Simulation summary

PBE run on Zn2STe in R3m, No. 160 finished: lattice constant a = 4.120 Å, lattice constant c = 20.19 Å, density = 4.874 g/cm³, mean distance to the nearest neighbour = 2.441 Å
PBEsol run on zinc-blende AlN, +1.6% axial strain in the [111] direction finished: volume = 10.6 Å³ per atom [expt.: unstrained AlN (P63mc): volume = 10.43 Å³/atom (diffraction)]
HSE06 run on lead manganese selenide (PbMnSe2) in I41/amd, No. 141 finished: largest spin moment on one atom = 4.528 μB
PBE run on tantalum vanadium oxide (TaV3O8) in Cmmm, No. 65, -1.6% (100) biaxial strain (remark: doubtful: the average over energy may be far from the value at the Fermi level itself, and can even change the other way) finished: density of states within about 0.4 eV of the Fermi level = 0.377 states/eV per atom, spin polarisation near the Fermi level = 91.78 %
PBE run on ReMn2Cu3Al6 intermetallic in C2/m, No. 12, +3% axial strain in the [001] direction finished: lattice constant a = 12.14 Å, lattice constant b = 4.051 Å, lattice constant c = 7.845 Å, density = 6.561 g/cm³, mean distance to the nearest neighbour = 2.593 Å, shortest distance from Mn to its first shell of neighbours = 2.580 Å
GW (G0W0 from PBE) run on ZrGeO4 in Cmmm, No. 65 finished: calculated smallest direct gap = 3.058 eV
GLLB-SC run on InPS4 in I-4, +0.75% biaxial strain in the (100) plane finished: calculated band gap = 4.11 eV [expt.: unstrained InPS4 (I-4): band gap = 3.44 eV]
PBEsol+D3(BJ) run on Hg4Se3Te in P3m1, No. 156, at the lattice parameters of Cd4Se3Te finished: calculated band gap = 0.00 eV
PBE run on cobalt ruthenium silicide (CoRuSi2) in P4mm, No. 99, external pressure of 12 GPa finished: volume = 11.7 Å³ per atom
PBE run on Ge2SSe3 in C2 finished: energy of formation = -0.27 eV per atom
PBE run on SiGe3 in P-4m2, No. 115 finished: density = 4.466 g/cm³, mean distance to the nearest neighbour = 2.448 Å, lattice constant a = 4.014 Å, lattice constant c = 5.675 Å, mean distance from the Si site to its 4 nearest neighbours = 2.437 Å
MACE-MPA-0 (machine-learned potential) run on Pb2LaTaO6 in P4/mmm finished: lowest optical phonon at the zone centre (negative if imaginary) = -275.4 cm⁻¹
PBEsol run on SnSi5Ge5C in Pm, -2% uniaxial strain along [100] finished: lattice constant a = 6.525 Å, lattice constant b = 3.845 Å, lattice constant c = 9.557 Å, density = 4.393 g/cm³, mean distance to the nearest neighbour = 2.251 Å, shortest distance from Sn to its first shell of neighbours = 2.213 Å
EAM (force field) run on face-centered cubic Ag finished: longitudinal speed of sound in a polycrystal = 3.708 km/s, transverse speed of sound in a polycrystal = 1.689 km/s, elastic Debye temperature = 220.0 K [expt.: longitudinal speed of sound = 3.65 km/s (polycrystal, 295 K), transverse speed of sound = 1.59 km/s (polycrystal, 293 K), Debye temperature = 225 K (compiled low-temperature limit)]
PBE run on ZrW4Ti3Si8 in Pm finished: lattice constant a = 6.114 Å, lattice constant b = 4.004 Å, lattice constant c = 9.768 Å, density = 8.298 g/cm³, mean distance to the nearest neighbour = 2.526 Å, β of the conventional cell = 90.61 °
PBE run on Ca3Zn6As3BiP2 in P31m, No. 157 finished: lattice constant a = 7.295 Å, lattice constant c = 7.086 Å, density = 5.126 g/cm³, mean distance to the nearest neighbour = 2.601 Å, shortest distance from Zn to its first shell of neighbours = 2.442 Å, longest distance from Zn to its first shell of neighbours = 2.946 Å